DFT results

Compound, Symmetry, System, experiment, Functional, Remark, Result
HfNbTa4Si12, I222, -, -, WC, doubtful: it includes the strain energy of another functional's geometry, energy of formation -0.56 eV per atom
LiAuO2, C2/c, "Co atom occupying an Au lattice site, 25% Co doping", -, r²SCAN, -, net spin moment of the cell 2 μB; largest spin moment on one atom 1.734 μB
Ca3Au, Pnma, -, volume = 33.03 Å³/atom (diffraction), PBEsol, -, volume 31.6 Å³ per atom
beta-Sn3N4, -, "C atom occupying a N lattice site (site 2 of 2), 1-in-16 replacement", -, RPBE, doubtful: it includes the strain energy of another functional's geometry, substitution energy 2.18 eV
ZrSeTe, P-6m2, "As atom occupying a Te lattice site, 12.5% As doping", -, PBE+D3(BJ), -, lattice constant a 3.786 Å; lattice constant c 13.02 Å; mean distance from the doped site to its 3 nearest neighbours 2.624 Å; change in volume per atom 0.997 %
Ga3Al3As5Sb, P3m1, "neutral vacancy on the As sublattice (site 2 of 5), supercell size: 48 atoms", -, r²SCAN, -, mean outward shift of the defect site's first shell of neighbours -0.198 Å; largest shift of a host atom 0.482 Å
WSiC2, P3m1, "(11-20) facet, film thickness 4.6 Å", -, PBEsol, -, calculated band gap 0.20 eV
Si3Ge3N8, C2, -, -, LDA, -, calculated band gap 3.42 eV